Simulation summary

Ni2Sr3O5 in Cmmm, #65 by PBEsol (remark: doubtful) → volume 13.4 Å³ per atom
HgI in I4/mmm, #139, at 2 GPa by r²SCAN+D3(BJ) → volume 32.7 Å³ per atom [lab value: HgI (I4/mmm) at ambient pressure: volume 35.39 Å³/atom (diffraction)]